BaGe4O9 (space group #150) by HSE06 hybrid DFT -> theoretical least direct gap 5.22 eV, theoretical band gap with spin-orbit coupling 5.22 eV, density 5.08 g/cm³, energy above competing phases -44 meV/atom [expt.: BaGe4O9 (hexagonal): density 5.09 g/cm³]
DyNi2Ga (space group #62) by r2SCAN meta-GGA -> lowest plasma frequency of any direction 2.41 eV, highest plasma frequency of any direction 3.68 eV, plasma frequency along a 2.60 eV, plasma frequency along b 3.68 eV, plasma frequency along c 2.41 eV, root-mean-square Fermi velocity 2.84 10⁵ m/s
Y2O2(O2) (space group #164), temperature: 600, bands: hse06, doping: 21 by Boltzmann transport at a constant relaxation time (r2SCAN's bands fitted to HSE06's, with spin-orbit coupling) -> Seebeck coefficient with 10²¹ electrons per cm³ at 600 K from the bands alone -79 μV/K, conductivity mass with 10²¹ electrons per cm³ at 600 K 0.87 mₑ, complexity factor with 10²¹ electrons per cm³ at 600 K 2.0, peak power factor with electrons at 600 K for 10 fs 20.4 μW/(cm K²), peak power factor with electrons at 600 K for 10 fs along the best axis 21.0 μW/(cm K²), ratio of the best axis's peak power factor with electrons at 600 K to the worst axis's at that doping 1.1
Fe2P-type Pd2Ge by linear response in PBEsol -> electron-phonon coupling λ 0.29
ZrGeTe4 (space group #36), temperature: 600, bands: hse06, carriers: holes, doping: 19 by strained cells' stresses (r2SCAN+rVV10) -> longitudinal modulus, as AMSET was given it 55 GPa
(11-21)-oriented Ta2Ni3Ga surface (space group #194) by r2SCAN meta-GGA -> surface energy 2.5 J/m2
MgCdTe2 (space group #160) by r2SCAN+rVV10 -> shear modulus 13 GPa, Young's modulus 36 GPa
HfTaFe4 (space group #164) by r2SCAN meta-GGA -> volume 14 Å³/atom
Cu2Ga2TeS3 (space group #5) by DD-r2SCANH with spin-orbit coupling -> theoretical band gap 1.8 eV
ZrSnO3 (space group #148) by HSE06+D3 -> theoretical least direct gap 3.70 eV, density 5.16 g/cm³, energy above competing phases 187 meV/atom
SrY2O4 (space group #62) by HSE06 hybrid DFT -> theoretical band gap 5.3 eV [expt.: band gap 6.1 eV (vacuum-ultraviolet reflectance)]
orthorhombic HoNiO3 by DFT-LDA -> reflectance at 58.4 nm by TDDFT 9.8 %, reflectance at 30.4 nm by TDDFT 3.43 %, depth of absorption at 58.4 nm by TDDFT 7.2 nm, depth of absorption at 30.4 nm by TDDFT 9.1 nm
W5Si3N (space group #193) by r2SCAN meta-GGA -> formation energy 0.0 eV/atom
LiYMo2O8 (space group I-4) by HSE06 hybrid DFT -> theoretical least direct gap 4.78 eV, theoretical band gap with spin-orbit coupling 4.78 eV, density 4.71 g/cm³, energy above competing phases 62 meV/atom [expt.: LiYMo2O8 (scheelite, I41/a): density 4.67 g/cm³ (single crystal)]
Hf3NbC4 (space group #166) by the Boltzmann equation for a metal (on r2SCAN's electron-phonon coupling, with PBEsol's spin-orbit correction) -> mean free path of electrons at 300 K in r2SCAN, with any correction for spin-orbit coupling 5.2 nm, phonon-limited resistivity at 300 K in r2SCAN, with any correction for spin-orbit coupling 33.95 μΩ cm, resistivity at 300 K of a square wire 8 nm wide in r2SCAN, with any correction for spin-orbit coupling 54.9 μΩ cm, Drude lifetime of the electrons at 300 K 7.81 fs, ratio of the highest to the lowest resistivity by direction in r2SCAN, with any correction for spin-orbit coupling 1.06, phonon-limited resistivity at 300 K along the best direction in r2SCAN, with any correction for spin-orbit coupling 33.28 μΩ cm
RhTaO4 (space group #109) by r2SCAN meta-GGA -> lattice thermal conductivity in its best direction at 300 K by the Boltzmann equation in r2SCAN 15.69 W/(m K)